According to PBE0@PBE, HfAl2PbO6 [R32, #155] has a calculated smallest direct gap of 5.448 eV. According to WC, cubic TiBaO3 (uniaxial strain ε = +1.5% along [110]) has a volume of 12.7 Å³ per atom. When unstrained TiBaO3 (Pm-3m) is measured, the volume is 13.61 Å³/atom (diffraction). At the optB88-vdW level, HfPtS4 [P2/m] (+3% uniaxial strain along [100], other dimensions held) shows a calculated smallest direct gap of 0.992 eV. According to PBEsol, In2GaAlO6 [P-6m2] has a mean electron mass of 0.23 electron masses. According to WC, TiSiO4 [F-43m, #216] (remark: doubtful) has a hole mass (harmonic mean over directions) of 1.650 m_e. According to r2SCAN, W4S5Se3 [Pm, #6] (under biaxial strain of -0.5% in the (001) plane) has a hole mass (harmonic mean over directions) of 0.690 m_e. According to PBE, a 2D form of VMoSe4 has a density of states within about 0.2 eV of the Fermi level of 0.500 states/eV per atom, a spin polarisation near the Fermi level of -18.62 % and a largest spin moment on one atom of 0.585 μB. At the PBEsol level, NbAs [I41md, #109] shows a lowest optical phonon at the zone centre (negative if imaginary) of 149.6 cm⁻¹. According to SevenNet-0 (machine-learned potential), Cs2IBr [Fm-3m] (-1.6% biaxial strain in the (001) plane) has a volume of 46.3 Å³ per atom. At the PET-OMat-S (machine-learned potential) level, a sheet of HfTiS2Se2 (-1.6% biaxial strain in its plane) shows an energy relative to the unstrained cell of 4.960 meV/atom and a mean in-plane stress, positive in tension of -1.381 N/m. At the PBE level, Sn3GeO8 [Pmmm, #47] shows a calculated band gap of 0.45 eV. At the PBE level, TaHf2ScO8 [I-4, #82] (+3% (001) biaxial strain, out-of-plane dimension fixed) shows a mean electron mass of 1.79 electron masses. According to PBEsol, Nb2ZrBa3O9 [P4/mmm, #123] (at the lattice parameters of Ba3ZrTi2O9) has a calculated band gap of 0.00 eV. According to PBE+D3(BJ), Bi3Te2Se [P-3m1, #164] has a density of 8.274 g/cm³, a mean distance to the nearest neighbour of 3.035 Å, a lattice constant a of 4.355 Å, a lattice constant c of 23.49 Å and a mean distance from the Se site to its 3 nearest neighbours of 2.896 Å. According to HSE06, KCrAs2S7 [C2] (+2.4% biaxial strain in the (001) plane) has a largest spin moment on one atom of 2.951 μB. According to rev-vdW-DF2, HfWS2Se2 [P3m1, #156] has a volume of 21.3 Å³ per atom. According to SevenNet-0 (machine-learned potential), TbAs [Fm-3m, #225] (under biaxial strain of -0.75% in the (001) plane) has a volume of 24.8 Å³ per atom. In the lab, unstrained TbAs (Fm-3m) shows a volume of 24.69 Å³/atom (diffraction). According to r²SCAN+D3(BJ)-ATM, Ga5InP6 [Cm, #8] (under biaxial strain of +3% in the (001) plane) has a volume of 21.6 Å³ per atom. According to r2SCAN, SnIn2CdO6 [P-6m2, #187] has a density of 6.721 g/cm³, a mean distance to the nearest neighbour of 2.069 Å, a lattice constant a of 3.558 Å, a lattice constant c of 12.55 Å and a mean distance from the Sn site to its 5 nearest neighbours of 2.022 Å. At the SevenNet-l3i5+D3(BJ) (machine-learned potential) level, 2H-CdI2 shows a volume of 35.4 Å³ per atom. Experimentally, CdI2 (P3m1) has a volume of 35.47 Å³/atom (diffraction). At the SCAN level, Zr3HfO8 [P-42m, #111] (+2% (001) biaxial strain, out-of-plane dimension fixed) shows a calculated band gap of 4.32 eV. According to MACE-MPA-0 (machine-learned potential), LiNbO3-type MgSiO3 (uniaxial strain ε = -2.4% along [1-100]) has a lowest optical phonon at the zone centre (negative if imaginary) of 265.4 cm⁻¹. According to MACE-MPA-0 (machine-learned potential), NbWGeSi3 [Cm] (at 4 GPa) has a volume of 14.2 Å³ per atom. At the GW (G₀W₀@PBE) level, SnHfSSe3 [P3m1, #156] (under biaxial strain of -1.5% in the (0001) plane) shows a calculated smallest direct gap of 1.353 eV. At the PBEsol level, Al4InScN6 [Cm, #8] shows a calculated band gap of 2.85 eV. At the PBE+D3(BJ) level, TaO2 [R3m, #160] shows a resistivity times mean free path, ρλ (in the basal plane) of 7.870 10⁻¹⁶ Ω m² and a resistivity times mean free path, ρλ (along c) of 345.9 10⁻¹⁶ Ω m². At the PET-OMat-S (machine-learned potential) level, half-Heusler BiPdCe shows an energy of formation of -0.82 eV per atom. At the PBEsol level, WAg [Pm-3m] shows a volume of 16.0 Å³ per atom. According to PET-OMAD-S (machine-learned potential), HfSi2O6 [C2, #5] (under biaxial strain of +0.8% in the (001) plane) has an energy relative to the unstrained cell of 0.378 meV/atom and a mean in-plane stress, positive in tension of 0.483 GPa. At the HSEsol level, Ge2VBiS5 [P3m1, #156] shows a calculated band gap of 1.01 eV. At the PBEsol level, SnNbBa2O6 [P4/mmm, #123] shows a volume of 14.2 Å³ per atom. At the PBEsol level, MoWN [I41md, #109] (uniaxial strain ε = -2% along [110]) shows a lattice constant a of 4.206 Å, a lattice constant c of 7.993 Å, a density of 13.81 g/cm³, a mean distance to the nearest neighbour of 2.096 Å, a shortest distance from N to its first shell of neighbours of 2.095 Å and a longest distance from N to its first shell of neighbours of 2.105 Å.